Calculated properties

γ-Ni was studied in LDA, where its elastic stiffness c12 equals 209.2 GPa, its elastic stiffness c44 equals 160.4 GPa and its maximum atom-resolved spin moment equals 0.601 μ_B. Experimentally, it has a C12 of 147.3 GPa (fcc), a C44 of 122 GPa (fcc, single crystal) and an ordered moment of 0.6 μB (fcc, for Ni, 0 K, neutron diffraction).

Within revPBE, YAl3O6 (C2/m) (-0.75% biaxial strain in the (001) plane) is found to have a theoretical minimum vertical band gap of 4.633 eV.

Within optB88-vdW, cubic Ca3Sr (Pm-3m, #221) is found to have a speed of sound (longitudinal, polycrystalline) of 3.576 km/s, an isotropic aggregate V_S of 1.899 km/s and a θ_D from elastic constants of 178.2 K.

Within PBE, Mg6ZnO7 (R-3m) (+1% biaxial strain in the (11-20) plane) is found to have a volume of 9.8 A^3/atom.

trigonal AuCu5Sn6 (P-3m1, #164) was studied in optB88-vdW, where its N(E) within ~0.4 eV of E_F equals 0.330 states/eV per atom.

monoclinic In3P2As (Cc, #9) was studied in PET-OMat-S+D3(BJ) (machine-learned potential), where its lowest zone-centre optic mode frequency (negative when imaginary) equals 43.34 1/cm.

Ga2AlN3 (Cc) was studied in MACE-MPA-0 (machine-learned potential), where its energy per atom referenced to the Imm2 atomic arrangement equals -0.204 meV atom⁻¹.

Within SevenNet-0+D3(BJ) (machine-learned potential), tetragonal Hf3ZrO8 (P-42m, #111) is found to have a formation enthalpy of -3.56 eV/atom.

hexagonal NiPd (P-6m2, #187) was studied in LAK, where its theoretical energy gap equals 0.00 eV.

Within WC, trigonal Ga3AlP4 (P3m1, #156) (+2% uniaxial deformation along [0001]) is found to have a conduction-band effective mass of 0.28 m_0.

orthorhombic MnFePtNi (Pmmm, #47) ((010) plane strained biaxially by +0.8%) was studied in PBEsol, where its N(E) within ~0.2 eV of E_F equals 1.085 states/eV per atom, its Fermi-surface average of v_F equals 2.914 10⁵ m/s, its spin polarisation near the Fermi level equals -43.15 % and its maximum atom-resolved spin moment equals 3.313 μ_B.

Within PBE, trigonal PbGe3 (P3m1, #156) (in the SnGe3 lattice) is found to have a mean nearest-neighbour distance of 2.533 Å and a Pb-site bond length averaged over the 4 nearest neighbours of 2.670 Å.

Within vdW-DF, orthorhombic CdVO3 (Cmcm, #63) is found to have a total magnetic moment per atom of 0.20 μB/atom. When CdVO3 (Pnma) is measured, the net moment is 0.2 μB/atom (roughly, at 2 K, by SQUID magnetometry, on a polycrystal).

InVO2S2 (Cmmm) was studied in LAK, where its N(E) within ~0.2 eV of E_F equals 0.270 states/eV per atom.

Within CHGNet 0.3.0 (machine-learned potential), Ti9Nb (P-6m2) (at 20 GPa) is found to have a volume of 14.8 A^3/atom.

Within PW91, monoclinic HfTi5C3N3 (Pm, #6) (remark: doubtful: it includes the strain energy of another functional's geometry) is found to have a formation enthalpy of -1.37 eV/atom.

Within PBE, monoclinic Mg5ZnO6 (C2/m, #12) ((001) plane strained biaxially by +1%) is found to have a theoretical energy gap of 3.37 eV.

Within PET-OMat-S (machine-learned potential), trigonal ZrSiC2 (P3m1, #156) is found to have a bulk modulus B_0 of 155 GPa.

tetragonal Ru2Cu (P4/mmm, #123) was studied in PET-OMat-S (machine-learned potential), where its elastic stiffness c11 equals 293.7 GPa, its elastic stiffness c12 equals 10.97 GPa, its elastic stiffness c13 equals 164.4 GPa, its elastic stiffness c33 equals 369.2 GPa and its elastic stiffness c44 equals 103.6 GPa.

Within rigid-ion Morse (force field), TiO2-II (Pbcn, #60) (remark: without LO-TO splitting) is found to have a maximum zone-center phonon frequency (no LO-TO splitting) of 853 1/cm. Experiment gives TiO2 (rutile, P42/mnm) a highest zone-centre phonon of 826 cm⁻¹ (single crystal, B2g mode).

orthorhombic Cr2PAs (Pmn2_1, #31) was studied in MACE-MPA-0 (machine-learned potential), where its volume equals 13.4 A^3/atom.

orthorhombic AuCuSn8 (C222, #21) (+1.6% uniaxial deformation along [010]) was studied in PBE, where its longest center-to-vertex distance in the Sn coordination polyhedron equals 3.158 Å and its average strain perpendicular to the loading direction equals -0.686 %.

Within r2SCAN+rVV10, hexagonal Y3TiO6 (P-62m, #189) ((0001) plane strained biaxially by +2%) is found to have a N(E) within ~0.2 eV of E_F of 0.380 states/eV per atom, a spin polarisation near the Fermi level of 76.10 % and a maximum atom-resolved spin moment of 0.663 μ_B.

Within r2SCAN+D3(BJ), orthorhombic SiP2 (Pbam, #55) ([010], [001] shear strain component = +1.5%) is found to have a mean nearest-neighbour distance of 2.241 Å, a minimum distance from P to its nearest neighbors of 2.233 Å and a longest center-to-vertex distance in the P coordination polyhedron of 2.327 Å.

tetragonal ZrO2 (P4_2/nmc, #137) was studied in LDA (remark: doubtful: it includes the strain energy of another functional's geometry), where its energy difference ΔE with respect to the Pca21 phase equals 3.78 meV atom⁻¹.

Within LDA, rhombohedral SnSi4CGe4 (R3m, #160) (at p = 6 GPa) is found to have a volume of 18.6 A^3/atom.

tetragonal CoNi2GeAl2 (P4mm, #99) (-1.2% uniaxial deformation along [110]) was studied in PBE, where its total magnetic moment per atom equals 0.10 μB/atom.

Within LDA, BiFeO3 (P4mm) (at 2 GPa) is found to have a volume of 12.3 A^3/atom. As measured, BiFeO3 (R3c) at ambient pressure has a volume of 12.36 Å³/atom (296 K, diffraction).

trigonal InGa2N3 (P3m1, #156) (+2% biaxial strain parallel to (0001), zero out-of-plane strain) was studied in PBEsol, where its E(ε) − E(0) equals 10.58 meV atom⁻¹ and its direction-averaged in-plane stress σ_ip (positive for tension) equals 7.047 GPa.

InAl3As4 (P-43m) (+2.25% uniaxial strain along [001]) was studied in B3LYP, where its theoretical minimum vertical band gap equals 2.291 eV.

rhombohedral ZrSi5C6 (R3, #146) was studied in rev-vdW-DF2, where its conduction-band effective mass equals 0.48 m_0.

orthorhombic W3MoSe8 (Pmm2, #25) ((010) plane strained biaxially by +4.5%) was studied in PBE, where its hole effective mass (harmonic mean over directions) equals 0.684 m_0.